Simulation summary

Calculations on AcCoNi2 (R-3m) with GGA-PBEsol yield a density of 9.45 g/cm³, a decomposition energy ΔEd (compound minus competing phases) of 65 meV/atom and a DOS(EF) of 1.77 per eV per atom. With r²SCAN+rVV10, we obtain for Sr2HfS4 (I-42d) a density of 5.18 g/cm³, a decomposition energy ΔEd (compound minus competing phases) of 209 meV/atom and a cohesion energy of 5.29 eV per atom. With r²SCAN, we obtain for La4Mn8GeSi3C4 (Pmm2) a mean atomic volume of 16.4 Å3/atom. With r²SCAN, we obtain for Ni10Co7Fe6Si7O40 (Pm) a density of 5.31 g/cm³, a decomposition energy ΔEd (compound minus competing phases) of 34 meV/atom, a cohesion energy of 5.45 eV per atom and a DOS(EF) of 0.09 per eV per atom. Calculations on GdFe3B2 (11-21) (P6/mmm) with r²SCAN (remark: perhaps lowered by a distortion) yield a specific surface energy of 1.98 J m-2. With r²SCAN, we obtain for MgRu2O5 (Pmn21) a heat of formation of -1.60 eV per atom. Calculations on Nb2SeS2 (P21/m) with optB88-vdW yield a density of 5.67 g/cm³ and a DOS(EF) of 0.52 per eV per atom. Calculations on V4SiAs4 (P4/mmm) with r²SCAN+rVV10 yield a magnetization M of 0.00 μB per atom. Calculations on Ag2Fe4S7 (P21) with HSE yield a calculated band gap of 1.22 eV. With r²SCAN, we obtain for Ti4CoIr (F-43m) a magnetization M of 0.00 μB per atom. With r²SCAN+U, we obtain for Y2NiSiO6 (Pnma) a heat of formation of -3.14 eV per atom. With r²SCAN+rVV10, we obtain for Pd5As3 (I-43m) a density of 9.18 g/cm³, a decomposition energy ΔEd (compound minus competing phases) of 128 meV/atom, a cohesion energy of 4.18 eV per atom and a DOS(EF) of 0.44 per eV per atom. Calculations on Rb2Ti2C9S4 (P-3m1) with r²SCAN (remark: the magnetic order is undecided) yield a magnetization M of 0.09 μB per atom. Calculations on Sr3LaWN5 (P21/c) with r²SCAN yield a calculated Eg (direct) of 2.18 eV. With r²SCAN+rVV10, we obtain for La2VTe5 (P1) a mean atomic volume of 29.9 Å3/atom. Calculations on Nb4Ni5Si3 (P21/m) with r²SCAN yield a maximum local magnetic moment of 0.50 Bohr magnetons, a magnetization of 0.24 T, an absolute spin polarisation at the Fermi level of 31 % and a min(E_non-FM) − EFM of 8.2 meV per magnetic atom. Calculations on hexagonal rhodium monoboride with r²SCAN yield a magnetization M of 0.00 μB per atom. With r²SCAN+DMFT at 600 K with a fixed double counting, paramagnetic, we obtain for Y2Fe3RhGe4 (Ibam) (double counting: fixed, bands: r2scan, kelvin: 600) a charge gap of the paramagnetic DMFT solution of 0.0 eV, a largest long-time local moment (z component, paramagnetic DMFT) of 1.13 Bohr magnetons and a largest instantaneous local magnetic moment along one axis from DMFT of 2.06 Bohr magnetons. With r²SCAN+DMFT at 600 K with a fixed double counting, paramagnetic, we obtain for CoPd7As2 (I4/mmm) (double counting: fixed, bands: r2scan, kelvin: 600) a charge gap of the paramagnetic DMFT solution of 0.0 eV, a largest long-time local moment (z component, paramagnetic DMFT) of 1.88 Bohr magnetons and a largest instantaneous local magnetic moment along one axis from DMFT of 1.97 Bohr magnetons. With r²SCAN, we obtain for Co6InN3 (Cmmm) a mean atomic volume of 17.4 Å3/atom. With r²SCAN, we obtain for Al2IrO5 (P-3m1) a heat of formation of -2.10 eV per atom. With HSE, we obtain for scheelite dysprosium vanadate (remark: 4f levels left out) a calculated band gap of 4.36 eV. In the lab, DyVO4 (I41/amd) shows a band gap of 3.65 eV (powder, diffuse reflectance). With r²SCAN, we obtain for Rh2FeAl (Fm-3m) a heat of formation of -0.72 eV per atom. With r²SCAN+rVV10, we obtain for cesium dibromoiodide (Pnma) a shear elastic modulus of 5 GPa and an elastic modulus of 14 GPa. Calculations on LiMgPO4 (Pnma) with r²SCAN yield a bulk modulus B0 of 97 GPa. Calculations on In8C (Fm-3m) with r²SCAN yield a density of 7.08 g/cm³, a decomposition energy ΔEd (compound minus competing phases) of 383 meV/atom, a cohesion energy of 2.60 eV per atom and a DOS(EF) of 0.40 per eV per atom. With r²SCAN, we obtain for ZrAuTl (P4/nmm) a structural energy difference, ZrBeSi prototype minus this structure of -29 meV/atom. With r²SCAN, we obtain for Eu3Cu2Se4 (P-3m1) a density of 6.83 g/cm³, a decomposition energy ΔEd (compound minus competing phases) of 106 meV/atom, a cohesion energy of 4.25 eV per atom and a DOS(EF) of 0.07 per eV per atom. With r²SCAN, we obtain for NiCo3Te8 (P-3m1) a magnetization M of 0.00 μB per atom. Calculations on NiCoO3 (R3) with r²SCANh yield a calculated band gap of 1.50 eV. With r²SCAN, we obtain for Cu4FeS4 (I-42m) a magnetization M of 0.44 μB per atom. With r²SCAN+U, we obtain for beta-cobalt pyroarsenate a mass of O2 liberated in step 1 per unit mass of starting material of 2.8 %.